C3H12BiCl3N6S3 (Cc): theory against experiment

Volume. In the lab it is 14.00 Å³/atom (301 K, diffraction). Calculations give 13.33 Å³/atom with r²SCAN+rVV10.